Computed values

PBEsol predicts that beta-tellurium trioxide ((0001) plane strained biaxially by -4.5%) (remark: doubtful) has a theoretical VBM–CBM gap of 1.3 eV. As measured, unstrained TeO3 (VF3-type rhombohedral (phase I, beta-TeO3), R-3c) has a band gap of 3.25 eV (powder).

PBEsol gives Ca2TiMoO6 [Fm-3m] a theoretical VBM–CBM gap of 0.0 eV.

PBE0 gives HfO8Sn3 [Pm] a theoretical VBM–CBM gap of 4.5 eV.

vdW-DF-cx gives zinc silicon nitride (ZnSiN2) [P3m1] ((0001) plane strained biaxially by +1.5%) a theoretical VBM–CBM gap of 0.6 eV.

HSE03 predicts that BrCsI2Pb perovskite [P4/mmm] has a theoretical VBM–CBM gap of 1.7 eV.

PBEsol gives As3Ga3InSb [Cm] (+1.5% uniaxial deformation along [001]) a theoretical VBM–CBM gap of 0.0 eV.

LDA gives Ti2Pd3AlCl2 [I-4m2] a theoretical VBM–CBM gap of 0.0 eV.

HSE06@PBE gives CO8Si2Sn [C2] ((010) plane strained biaxially by +3%) a theoretical VBM–CBM gap of 4.7 eV.

PBEsol predicts that FeSi-type RuSi [P213] has a theoretical VBM–CBM gap of 0.2 eV. When it is measured, the band gap is 0.26 eV (electrical transport).

HSE06@PBE gives CdMgO6Sn2 [R3] (P = 2.5 GPa) a theoretical VBM–CBM gap of 3.4 eV.

LDA predicts that cesium lead fluoride (CsPbF3) [Pm-3m] (using the CsCaF3 cell parameters) has a theoretical VBM–CBM gap of 1.5 eV.

GFN1-xTB (tight binding) gives Ge7Si5 [Cm] ([001], [010] shear strain component = +1.5%) (remark: doubtful: the gap is so narrow that the bands may be crossed or inverted) a theoretical VBM–CBM gap of 0.1 eV.

PBE predicts that BaSrTi2O6 [P4/mmm] (+2.4% uniaxial strain along [100], other dimensions held) has a theoretical VBM–CBM gap of 1.7 eV. Measurements on Ba0.5Sr0.5TiO3 (alloy, Pm-3m) find an optical gap of 3.2 eV (film, spin-coated at 8000 rpm on Si(100), annealed 850 C, reflectance Tauc plot).

PBE0 gives Al2AsIn2PSb2 [Pmm2] (-4.5% uniaxial deformation along [100]) (remark: doubtful: the run may have ended in a false, metastable or unconverged electronic or spin state) a theoretical VBM–CBM gap of 0.5 eV.

LDA predicts that CGeSi2 [Cm] (-1.5% equibiaxial strain in (001), other strain components zero) has a theoretical VBM–CBM gap of 0.0 eV.

rSCAN predicts that Hf2ZrSiSe8 [Amm2] (at 1 GPa) (remark: doubtful: so small a gap may close between the k-points) has a theoretical VBM–CBM gap of 0.1 eV.